crystal; space group; case; expt.; method; remark; result
Al2GaLuS6; No. 160; -; -; r2SCAN+D3(BJ)-ATM; -; electron effective mass 0.30 m_0
HfS4Sr2; No. 55; -; -; PET-OMAD-S (machine-learned potential); -; atomic volume 24.1 Å³ per atom
PRuV; No. 216; -; -; PBEsol; -; bulk elastic modulus 220 GPa
elpasolite Br6Cs2LuNa; No. 225; -; -; PET-MAD-S 1.6+D3(BJ) (machine-learned potential); -; formation enthalpy -2.27 eV/atom
KMgBN2; I-4m2; -; -; GW (G0W0 from r2SCAN); -; calculated E_gap 2.83 eV
Ge3MoSiV; No. 8; -; -; PBEsol; -; "near-Fermi-level density of states (DOS, window half-width ≈ 0.4 eV) 0.366 states/eV per atom; Hill-averaged shear modulus G_H 136.0 GPa; VRH Young's modulus 322.8 GPa; frequency of the highest optical mode at Γ in the computed cell 339.8 cm^-1; VMoSi4–VMoGe4 mixing energy (C2/m endmembers as reference) 16.71 meV/atom; Poisson's ratio (Hill) 0.187"
Cd2SSe2Zn; No. 156; -; -; PBEsol; -; atomic volume 25.0 Å³ per atom
Be5CdTe6; No. 157; -; -; PET-OMAD-S (machine-learned potential); -; formation enthalpy -0.33 eV/atom
MgTe; No. 166; under uniaxial strain of +2% in the [11-20] direction; unstrained MgTe (P63mc): volume 33.00 Å³/atom (diffraction); vdW-DF; -; atomic volume 36.3 Å³ per atom
Zn2Ge2P2SbAs; P1; +1.6% biaxial strain in the (001) plane; -; LDA; -; "strain energy per atom 3.897 meV/atom; avg. in-plane stress (+ = tension) 1.742 GPa"
Y2InAl; Amm2; on the lattice of Y2InSn; -; optB88-vdW; doubtful; average electron speed at the Fermi level 2.616 10⁵ m/s
BaIr2Cu; R3m; -; -; r²SCAN; without LO-TO splitting; highest-frequency Γ mode without LO–TO splitting 222 cm^-1
O6TaVZn; No. 1; +2% biaxial strain parallel to (001); -; PBEsol; -; static dielectric constant κ 15.1
CaHf2O6Sr; No. 26; -; -; PBEsol; -; formation enthalpy -3.42 eV/atom
FeSbV; No. 194; under uniaxial strain of -3% in the [1-100] direction; -; HSE06; -; near-Fermi-level density of states (DOS, window half-width ≈ 0.2 eV) 0.429 states/eV per atom
B3InN4; No. 6; -; -; r²SCAN; -; lowest Γ-point phonon frequency excluding acoustic modes (imaginary reported as negative) 141.4 cm^-1
CNSi2Zr4; No. 164; -2.25% biaxial strain parallel to (0001); -; r²SCAN; -; lowest Γ-point phonon frequency excluding acoustic modes (imaginary reported as negative) 86.34 cm^-1
MgPtScZn; No. 216; -; -; PBEsol; -; elastic-constant Debye temperature T_D 296.5 K
CsNa2Au3Bi2; R-3m; -; -; PBEsol; doubtful: it relaxed to a cell whose proportions differ from the given one's by over 8%; "elastic stiffness c44 20.55 GPa; Poisson's ratio (Hill) 0.264; longitudinal sound velocity v_l (polycrystalline) 2.043 km s⁻¹; speed of sound (shear waves, polycrystal) 1.157 km s⁻¹; elastic-constant Debye temperature T_D 125.5 K"
CdInGaSiO6; R3; -; -; HSE06; -; "density 6.549 g/cm³; avg. NN distance r_NN 1.885 Å; a 5.093 Å; c-axis lattice parameter 14.26 Å; mean In–neighbor distance (6 nearest neighbors) 2.192 Å; mean Ga–neighbor distance (6 nearest neighbors) 1.995 Å"
Sn; Pbam; -; Sn (β-Sn (white), I41/amd): thermal conductivity 66.6 W/(m K) (300 K); PBEsol; "metallic, and in good metals electrons carry most of the heat; the lattice part leaves out scattering by electrons, so may be too high"; "lowest Γ-point phonon frequency excluding acoustic modes (imaginary reported as negative) 26.50 cm^-1; mean phonon thermal conductivity κ_ph at a temperature of 300 K 4.776 W m⁻¹ K⁻¹; average κ_L at room temperature (isotopically pure) 4.857 W m⁻¹ K⁻¹"
CoHf2IrSi4Zr2; No. 21; -; -; LDA; -; "near-Fermi-level density of states (DOS, window half-width ≈ 0.2 eV) 0.747 states/eV per atom; spin polarisation in the vicinity of the Fermi level -2.17 %; maximum local spin moment 0.609 Bohr magnetons"
Cs2AuAs; Cmcm; -; -; rSCAN; -; calculated E_g^dir 1.233 eV
TaNbMoPd; F-43m; -; -; r²SCAN; -; atomic volume 16.6 Å³ per atom
AlSiSr; No. 129; -; -; PBEsol; -; atomic volume 23.1 Å³ per atom
O8PtSSe; No. 8; -1.6% biaxial strain parallel to (010); -; r2SCAN+D3(BJ); -; "a 9.608 Å; unit cell dimension b 6.892 Å; c-axis lattice parameter 4.579 Å; density 4.845 g/cm³; avg. NN distance r_NN 1.606 Å; shortest O nearest-neighbour distance 1.415 Å"
Ga3N5Sc2; No. 44; -; -; PBEsol; without LO-TO splitting; highest-frequency Γ mode without LO–TO splitting 670 cm^-1
AsLaNi; No. 194; -; -; OFR2; -; atomic volume 20.0 Å³ per atom
B19 MoIr; Pmma; -; -; PBEsol; -; "near-Fermi-level density of states (DOS, window half-width ≈ 0.2 eV) 0.674 states/eV per atom; average electron speed at the Fermi level 5.725 10⁵ m/s"
AgCd2Fe; No. 123; +1% biaxial strain parallel to (001); -; PBEsol; -; total magnetic moment per atom 0.62 μB/atom
In2Ga2As2PSb; Cmm2; -; -; HSE06; -; atomic volume 26.4 Å³ per atom
GeS2SiY4; No. 119; -; -; r²SCAN; -; "a 5.714 Å; c-axis lattice parameter 11.46 Å; density 4.619 g/cm³; avg. NN distance r_NN 2.857 Å"